Hf1 S1 Se1, sheet | DFT-PBEsol (remark: doubtful) | mean electron mass: 0.35 m_e
Fe1 O18 P6 Ru1 [P-1, triclinic] | PBE+U | volume: 14.9 Å³/atom
Al4 As5 Ga4 P3 [Pm, monoclinic], +1.6% [010] uniaxial strain, lateral dimensions fixed | GFN1-xTB (tight binding) | energy relative to the unstrained cell: 1.970 meV/atom | uniaxial stress, positive in tension: 1.707 GPa
C [R-3, rhombohedral] | DFT (r2SCAN) | volume: 5.6 Å³/atom; vs experimental value: C (Fd-3m): volume 5.67 Å³/atom (313 K, diffraction)
Sb1 Se4 V1, sheet, same cell size and shape as SbNbSe4 | DFT-PBE (remark: doubtful) | mean distance to the nearest neighbour: 2.579 Å | mean distance from the V site to its 6 nearest neighbours: 2.555 Å
calcium vanadium arsenide CaV2As2 [P-3m1, trigonal] | DFT (LDA) | density of states within about 0.2 eV of the Fermi level: 0.454 states/eV per atom
MnFe6Pt intermetallic [Cmmm, orthorhombic] | PET-OMat-S (machine-learned potential) | volume: 12.1 Å³/atom
Al1 P1 S2 Te2 [C2, monoclinic], +3% (001) biaxial strain | PBE+D3 | calculated band gap: 0.64 eV
Sr2RuSnO6 [I4/m], -1.6% biaxial strain in the (001) plane | DFT-PBEsol | lattice constant a: 5.497 Å | lattice constant c: 8.219 Å | density: 6.566 g/cm³ | mean distance to the nearest neighbour: 2.096 Å | shortest distance from Sn to its first shell of neighbours: 2.026 Å | longest distance from Sn to its first shell of neighbours: 2.098 Å
O6 Si2 Ti1 [C222, orthorhombic], uniaxial strain ε = -2.4% along [010] | GW (G₀W₀@PBE) | calculated smallest direct gap: 7.262 eV
titanium tantalum oxide TiTaO4 [P-4m2, tetragonal] | LAK | net moment: 0.16 μB/atom
hafnium niobium carbide HfNbC2 [Imma, orthorhombic] | MACE-MPA-0 (machine-learned potential) | bulk modulus: 303 GPa
chromium iron chloride CrFeCl4 [Cm, monoclinic], -2.4% (001) biaxial strain | DFT (LDA) | volume: 18.5 Å³/atom
cesium molybdenum fluoride Cs3MoF6 [Fm-3m, cubic], under 15 GPa pressure | rSCAN | net moment: 0.30 μB/atom
B3 In1 N2 P2 [Cm, monoclinic] | PBE+D3(BJ) | volume: 12.9 Å³/atom
As1 Ga1 In1 P1 [Cm, monoclinic], -2% (010) biaxial strain | WC | volume: 23.9 Å³/atom
Al1 As1 O4 [I-4, tetragonal] | HSE06@PBE | calculated band gap: 6.38 eV
LaInGa [P-6m2] | DFT-PBE | density of states within about 0.2 eV of the Fermi level: 0.567 states/eV per atom | mean Fermi velocity: 4.877 10⁵ m/s
Cd2 Se1 Te1 [R3m, rhombohedral], same cell size and shape as Hg2SeTe | MACE-MPA-0 (machine-learned potential) | shear modulus (Hill average): 12.87 GPa | Young's modulus (Hill average): 34.13 GPa | elastic constant C11: 54.34 GPa | elastic constant C12: 24.01 GPa | elastic constant C13: 19.71 GPa | elastic constant C33: 59.58 GPa
N4 Si1 Zr2 [Fd-3m, cubic] | DFT-PBEsol | density of states within about 0.4 eV of the Fermi level: 0.284 states/eV per atom | shear modulus (Hill average): 129.1 GPa | Young's modulus (Hill average): 328.2 GPa | elastic constant C11: 415.3 GPa | elastic constant C12: 150.3 GPa | elastic constant C44: 126.9 GPa
RhIr5Al6 intermetallic [P4/mmm, tetragonal], same cell size and shape as RhCo5Al6 | DFT (r2SCAN) | density of states within about 0.4 eV of the Fermi level: 0.163 states/eV per atom
Cd4 S2 Se1 Te1 [Cm, monoclinic], -3% (001) biaxial strain | DFT (r2SCAN) (remark: doubtful) | hole mass (harmonic mean over directions): 0.331 m_e
lithium tin fluoride Li2SnF6 [P-31m, trigonal], uniaxial strain ε = -0.5% along [11-20] | DFT-PBE | lowest optical phonon at the zone centre (negative if imaginary): 164.6 cm⁻¹ | mean electronic relative permittivity: 2.249 | long-wavelength refractive index (mean over directions): 1.500
ZrNb3 intermetallic [Cmmm, orthorhombic] | DFT-PBE | density of states within about 0.2 eV of the Fermi level: 1.596 states/eV per atom | mean Fermi velocity: 3.583 10⁵ m/s
C2 Si1 W1 [P63mc, hexagonal], uniaxial strain ε = +3% along [11-20] | DFT-PBE | calculated band gap: 0.00 eV
Ge3 Si1 Zr4 [Pmm2, orthorhombic] | DFT-PBE | volume: 21.4 Å³/atom
B2 ScAg [Pm-3m, cubic] | DFT-PBE | volume: 20.3 Å³/atom; vs experimental value: volume 19.86 Å³/atom (diffraction)
magnesium nickel zinc oxide Mg2NiZn7O10 [Cm, monoclinic] | PBE+U | volume: 12.3 Å³/atom
rocksalt GeTe | r2SCAN+rVV10 | calculated band gap: 0.15 eV; vs experimental value: GeTe (amorphous): optical gap 0.7 eV (amorphous)
SiO2 [P6222], -2.4% biaxial strain in the (0001) plane | HSE06@PBE | calculated smallest direct gap: 7.543 eV; vs experimental value: unstrained SiO2 (P42/mnm): optical gap 8.75 eV (single crystal, 290 K, optical absorption threshold)
InAlAsCl [R3m] | optB88-vdW | calculated smallest direct gap: 1.510 eV
Ti2TaCo6Al3 intermetallic [Pmm2, orthorhombic], biaxially strained by +1.5% in the (001) plane, cell otherwise fixed | EAM (force field) | energy relative to the unstrained cell: 5.853 meV/atom | mean in-plane stress, positive in tension: 4.359 GPa